Calculated properties

rock-salt NaF (Fm3̄m), at a pressure of 1.5 GPa by PBEsol => lattice parameter a 4.590 Å, crystal density 2.883 g/cm³, average nearest-neighbor distance 2.295 Å, shortest Na–neighbor distance in the first coordination shell 2.295 Å, maximum distance from Na to its first-shell neighbors 2.295 Å, volume change -2.703 %; vs expt.: NaF (cubic, Fm-3m) at ambient pressure: a = 4.62 Å; NaF (villiaumite, Fm-3m) at ambient pressure: density 2.78 g/cm³
B2 NiAl (Pm3̄m) by PBEsol => lattice parameter a 2.862 Å, crystal density 6.069 g/cm³, average nearest-neighbor distance 2.478 Å; vs expt.: a = 2.887 Å (B2 (CsCl type), stoichiometric), density 5.86 g/cm³
HfTi₃N₄ (P4/mmm) by PBEsol => lattice parameter a 3.043 Å, unit-cell edge length c 8.577 Å, crystal density 7.907 g/cm³, average nearest-neighbor distance 2.087 Å
2H-CuGaO₂ (P6₃/mmc) by PBEsol => lattice parameter a 2.969 Å, unit-cell edge length c 11.42 Å, crystal density 6.294 g/cm³, average nearest-neighbor distance 1.880 Å; vs expt.: CuGaO2 (R-3m): density 6.034 g/cm³ (X-ray)
B2 MgAg (Pm3̄m) by PBEsol => lattice parameter a 3.281 Å, crystal density 6.215 g/cm³, average nearest-neighbor distance 2.841 Å, average distance d_avg from Ag to the 8 nearest atoms 2.841 Å; vs expt.: a = 3.28 Å (diffraction), density 6.089 g/cm³ (beta', single crystal, 150 K)
GaAl2P2As (P3m1) by PBEsol => lattice parameter a 3.911 Å, unit-cell edge length c 9.577 Å, crystal density 3.410 g/cm³, average nearest-neighbor distance 2.380 Å, shortest Al–neighbor distance in the first coordination shell 2.367 Å, maximum distance from Al to its first-shell neighbors 2.420 Å
zinc-blende BeTe, at a pressure of 1 GPa by PBEsol => lattice parameter a 5.582 Å, crystal density 5.216 g/cm³, average nearest-neighbor distance 2.417 Å, shortest Te–neighbor distance in the first coordination shell 2.417 Å, maximum distance from Te to its first-shell neighbors 2.417 Å, volume change -1.586 %; vs expt.: BeTe (sphalerite, F-43m) at ambient pressure: a = 5.626 Å (298 K); BeTe (zincblende, F-43m) at ambient pressure: density 5.09 g/cm³ (calculated (X-ray) density)
GaAl₃N₄ (P4̄m2), uniaxially strained by +2% along [001] by PBEsol => lattice parameter a 3.098 Å, unit-cell edge length c 8.971 Å, crystal density 3.986 g/cm³, average nearest-neighbor distance 1.905 Å, shortest Al–neighbor distance in the first coordination shell 1.896 Å, maximum distance from Al to its first-shell neighbors 1.904 Å
NiAs-type PdSb, (0001) biaxial strain, ε = +1% by PBEsol => lattice parameter a 4.128 Å, unit-cell edge length c 5.516 Å, crystal density 9.308 g/cm³, average nearest-neighbor distance 2.754 Å, shortest Sb–neighbor distance in the first coordination shell 2.754 Å, maximum distance from Sb to its first-shell neighbors 2.754 Å; vs expt.: unstrained PdSb (NiAs type, P63/mmc): a = 4.078, c = 5.593 Å; unstrained PdSb (sudburyite, P63/mmc): density 9.37 g/cm³ (directly measured)
Ti₂Ga (P6₃/mmc), (0001) biaxial strain, ε = -4.5% by PBEsol => lattice parameter a 4.274 Å, unit-cell edge length c 5.531 Å, crystal density 6.282 g/cm³, average nearest-neighbor distance 2.567 Å, shortest Ti–neighbor distance in the first coordination shell 2.467 Å, maximum distance from Ti to its first-shell neighbors 2.828 Å; vs expt.: unstrained Ti2Ga (B8_2 (Ni2In type), P63/mmc): a = 4.514 Å
SrGaSiH (P3m1) by PBEsol => lattice parameter a 4.149 Å, unit-cell edge length c 4.840 Å, crystal density 4.290 g/cm³; vs expt.: a = 4.188, c = 5.003 Å (diffraction)
cristobalite-type BAsO₄, at a pressure of 3 GPa by r2SCAN => lattice parameter a 4.387 Å, unit-cell edge length c 6.811 Å, crystal density 3.793 g/cm³, average nearest-neighbor distance 1.504 Å, shortest B–neighbor distance in the first coordination shell 1.466 Å, maximum distance from B to its first-shell neighbors 1.466 Å; vs expt.: BAsO4 (H0_7, I-4) at ambient pressure: a = 4.468, c = 6.81 Å; BAsO4 (I-4) at ambient pressure: density 3.64 g/cm³